Computed values

formula, space group, case, lab value, method, remark, result
FePd2Ni5 intermetallic, I4/mmm, -, -, PET-OMat-S (machine-learned potential), -, shear modulus (Hill average) 80.45 GPa; Young's modulus (Hill average) 210.5 GPa; elastic constant C11 255.9 GPa; elastic constant C12 144.0 GPa; elastic constant C13 153.0 GPa; elastic constant C33 235.2 GPa
TiNbC (titanium niobium carbide), P3m1, "P3m1 ordering, 50% unlike pairs", -, r²SCAN, -, density 6.248 g/cm³; mean distance to the nearest neighbour 2.152 Å
PdIn2 intermetallic, I4/mcm, -, -, MACE-MPA-0 (machine-learned potential), -, volume 21 Å³ per atom
GaAl4P5 (gallium aluminum phosphide), I-4m2, at the lattice parameters of GaAl4As5, -, PBEsol, doubtful, mean electron mass 0.24 electron masses
NiAs-type MgTe, P63/mmc, -, -, PET-OMat-S+D3(BJ) (machine-learned potential), -, energy relative to the P-3m1 structure -88.97 meV/atom
Ni3N2 (nickel nitride), R-3c, -, -, HSE06, -, theoretical band gap 0.0 eV
SbGa3S4Te2, Cm, -, -, PET-MAD-S 1.6 (machine-learned potential), -, lowest optical phonon at the zone centre (negative if imaginary) -50.72 cm⁻¹
YTiTa2O8, I-4, -, -, PBEsol, -, volume 11 Å³ per atom
alpha-MoB, -, -, "MoB (phase not stated): Debye temperature = 553 K (calorimetric, low-temperature specific heat)", PET-OMat-S (machine-learned potential), -, elastic constant C44 169.2 GPa; Poisson's ratio (Hill average) 0.263; longitudinal speed of sound in a polycrystal 7.773 km/s; transverse speed of sound in a polycrystal 4.411 km/s; elastic Debye temperature 669.3 K
Nb2AlN, P63/mmc, -, -, PBEsol, -, lowest optical phonon at the zone centre (negative if imaginary) 85.67 cm⁻¹
Cs2LiCrH6, P-3m1, -, -, MACE-MPA-0 (machine-learned potential), without LO-TO splitting, top optical phonon 1436 cm⁻¹
W3VSe8 (tungsten vanadium selenide), P-6m2, biaxially strained by -1.6% in the (10-10) plane, -, MS0, -, largest spin moment on one atom 1.103 μB
In3Ga4PAs6, R3m, -, -, r²SCAN, doubtful: the gap is so narrow that the bands may be inverted, mean electron mass 0.03 electron masses
C4H6O2, P21/c, -, -, r²SCAN+D3(BJ), -, theoretical smallest direct gap 5.506 eV
Al2TeS, P4/mmm, at the lattice parameters of Ga2TeS, -, optB88-vdW, -, density of states within about 0.2 eV of the Fermi level 0.357 states/eV per atom; mean Fermi velocity 8.507 10⁵ m/s
MgAu2Ga, Fm-3m, -, "MgAu2Ga (P63/mmc): volume = 17.91 Å³/atom (297 K, diffraction)", LAK, -, volume 18 Å³ per atom
NaZnSb (sodium zinc antimonide), P4/nmm, biaxially strained by +3% in the (001) plane, -, LDA, -, theoretical band gap 0.0 eV
CsTl2NbS4 (cesium thallium niobium sulfide), I-42m, -, -, r²SCAN, -, theoretical smallest direct gap 2.794 eV
Mg3Y3RhAgZn, P-6, -, -, PET-MAD-S 1.6 (machine-learned potential), -, shear modulus (Hill average) 25.25 GPa; Young's modulus (Hill average) 66.30 GPa; elastic constant C11 86.38 GPa; elastic constant C12 36.90 GPa; elastic constant C13 52.54 GPa; elastic constant C33 75.79 GPa
TiV3Te8 (titanium vanadium telluride), R-3m, parallel spin alignment, -, r²SCAN+D3(BJ), -, density of states within about 0.4 eV of the Fermi level 0.505 states/eV per atom; spin polarisation near the Fermi level 53.66 %; largest spin moment on one atom 1.560 μB
Cs2NaAlI6, P-3m1, -, -, PET-OMat-S (machine-learned potential), without LO-TO splitting, top optical phonon 244 cm⁻¹
Mg4PdCu2 intermetallic, R-3m, -, -, WC, -, density of states within about 0.2 eV of the Fermi level 0.368 states/eV per atom
anti-Ruddlesden–Popper Ca4Bi2O, -, uniaxial strain ε = +0.5% along [100], -, HSE12, -, theoretical smallest direct gap 2.025 eV
LiN3, R-3m, -, -, GW (G0W0@HSE06), -, theoretical smallest direct gap 7.957 eV